optB88-vdW predicts that Al₈Au₃Ni [Pm3̄m] (remark: doubtful; without LO-TO splitting) has a highest zone-center phonon of 313 cm⁻¹.
DFT (PBEsol) predicts that Ag8Ga [I4/mmm] has a density of states within about 0.2 eV of the Fermi level of 0.278 states/eV per atom.
DFT (r2SCAN) gives HgCs₂Br [Cmcm] a lattice constant a of 5.216 Å, a lattice constant b of 29.94 Å, a lattice constant c of 5.238 Å, a density of 4.436 g/cm³, a mean distance to the nearest neighbour of 3.474 Å and a mean distance from Hg to its 2 nearest neighbours of 3.003 Å.
LDA (VWN) predicts that scandium digermanide [Cmcm] (uniaxial [001] strain of +3.6%) has a density of states within about 0.2 eV of the Fermi level of 0.403 states/eV per atom.
hybrid DFT (HSE06) predicts that Mg3Zn4S7 [R3m] has a calculated band gap of 3.45 eV.
PET-MAD-S 1.6 (machine-learned potential) gives Ca₆STeSe₄ [C2/m] (remark: without LO-TO splitting) a highest zone-center phonon of 256 cm⁻¹.
DFT (r2SCAN) predicts that InGaSe2 [R-3m] (remark: doubtful) has a lattice constant c of 20.11 Å.
DFT (r2SCAN) predicts that ErNaSe₂ [R3̄m] has a lowest optical phonon at the zone centre (negative if imaginary) of 110.4 cm⁻¹.
LDA+U gives Mg3BeSe2Te2 [R3m] a volume of 26.1 Å³ per atom.
DFT (PBEsol) predicts that Ti3TaIn2 [P4/mmm] (remark: doubtful) has a resistivity times mean free path, ρλ (along c) of 113.4 10⁻¹⁶ Ω m².
DFT (r2SCAN) gives Pd3PtGeSi3 [P4mm] a density of states within about 0.2 eV of the Fermi level of 0.325 states/eV per atom.
HISS predicts that Mg₂Sr₃BaAs₄ [Cm] has a calculated band gap of 1.98 eV.
DFT (PBEsol) predicts that InAl₂YO₆ [R3̄] has an electron effective mass of 0.38 electron masses.
DFT (r2SCAN) predicts that NbRh2Hg [I4/mmm] has a volume of 15.9 Å³ per atom.
HISS predicts that TiPbF₆ [Fm3̄m] (uniaxial [001] strain of +1.5%) has a calculated smallest direct gap of 6.082 eV.
DFT (r2SCAN) predicts that indium orthovanadate-III has a lattice constant a of 5.756 Å, a lattice constant b of 8.518 Å, a lattice constant c of 6.661 Å, a density of 4.673 g/cm³, a mean distance to the nearest neighbour of 1.781 Å and a mean distance from V to its 4 nearest neighbours of 1.721 Å. When it is measured, a = 5.765, b = 8.542, c = 6.592 Å (on the paper's own axes). When InVO4 (phase not stated) is measured, the density is 4.61 g/cm³ (crystalline phase).
HSEsol+SOC gives rutile tungsten(IV) oxide (+0.5% biaxial strain parallel to (100)) a calculated band gap of 0.00 eV.
HISS gives ZrSi4C2Ge3 [Imm2] a volume of 16.8 Å³ per atom.
hybrid DFT (HSE06) gives Mg2Si [Fm-3m] a lattice constant a of 6.329 Å, a density of 2.009 g/cm³, a mean distance to the nearest neighbour of 2.741 Å, a shortest distance from Mg to its first shell of neighbours of 2.741 Å and a longest distance from Mg to its first shell of neighbours of 2.741 Å. As measured, it has a = 6.338 Å and a density of 1.94 g/cm³ (cubic, 298 K).
GAM predicts that Ni6BSn2 [Fm-3m] has a bulk modulus of 159 GPa.
PET-OMat-S (machine-learned potential) gives CaAgBi [F-43m] (remark: without LO-TO splitting) a highest zone-center phonon of 156 cm⁻¹.
DFT (PBEsol) gives ZnHg₃S₂Te₂ [Pmm2] (-2.4% biaxial strain parallel to (001)) an energy relative to the unstrained cell of 5.087 meV/atom and a mean in-plane stress, positive in tension of -1.231 GPa.
DFT (r2SCAN) gives Al₃GaInAs₅ [Imm2] a volume of 23.9 Å³ per atom.
DFT (r2SCAN) predicts that Bi₂IrLiO₆ [R3] (-1.2% biaxial strain parallel to (112̄0)) has a lattice constant c of 13.78 Å, a density of 9.519 g/cm³, a mean distance to the nearest neighbour of 2.049 Å, a shortest distance from O to its first shell of neighbours of 1.971 Å, a longest distance from O to its first shell of neighbours of 2.039 Å and a strain normal to the (11-20) plane of 0.919 %.